Simulation summary

Formula  Symmetry  Case  Functional  Remark  Result  measured
HgCoC4N4Se4  I-4  +0.8% biaxial strain in the (001) plane  r2SCAN meta-GGA  doubtful: it relaxed to a cell whose proportions differ from the given one's by over 8%  calculated E<sub>g</sub> 1.82 eV  -
TlHBr2  I4/mcm  +3% shear strain between [110] and [001]  r2SCAN meta-GGA  -  CBM effective mass 0.32 m_0  -
Ca<sub>2</sub>AlGaN<sub>2</sub>  Pmma, orthorhombic  -  r2SCAN meta-GGA  -  ΔE vs. P4mm order 6.265 meV atom⁻¹  -
InAl<sub>5</sub>PSb<sub>5</sub>  P3m1, trigonal  -  DFT (PBEsol)  -  E<sub>f</sub> -0.12 eV per atom  -
W2Mo3  C2/m  on the lattice of Nb2Mo3  r2SCAN meta-GGA  -  average distance from each atom to its closest neighbor 2.761 Å; mean bond length between the W site and its 14 nearest neighbours 2.961 Å  -
TaNbN  Cm, monoclinic  -  PET-OMAD-S (machine-learned potential)  -  G<sub>VRH</sub> 114.8 GPa; E<sub>Hill</sub> 298.5 GPa; ν<sub>H</sub> 0.300; v<sub>L</sub> (polycrystal) 5.758 km s⁻¹; transverse elastic wave velocity in the polycrystal 3.079 km s⁻¹; θ<sub>D</sub>^el 433.8 K  -
Pt<sub>5</sub>Al<sub>7</sub>  Amm2, orthorhombic  in the Ag<sub>5</sub>Al<sub>7</sub> lattice  DFT (PBEsol)  -  calculated E<sub>g</sub> 0.00 eV  -
Nb<sub>6</sub>AlGa  Pm-3, cubic  -  DFT (PBEsol)  -  D(E) averaged from about 0.2 eV below to about 0.2 eV above E<sub>F</sub> 1.437 states/eV per atom  -
Ca2LaAgSe4  Cmmm  -  HSE12s  -  calculated E<sub>g</sub> 2.59 eV  -
Ta<sub>4</sub>Ru<sub>5</sub>  I4/mmm, tetragonal  -  MS-PBEl  -  D(E) averaged from about 0.2 eV below to about 0.2 eV above E<sub>F</sub> 0.816 states/eV per atom  -
LaScH2ClI3  P3m1  -  r²SCAN+D3(BJ)  -  E<sub>f</sub> -1.58 eV per atom  -
UPTe  I4/mmm, tetragonal  -  HSE06 hybrid DFT  -  magnetic moment per atom 0.68 Bohr magnetons per atom  saturation moment per atom 0.4567 μB (5 K, spontaneous moment from easy-axis magnetisation)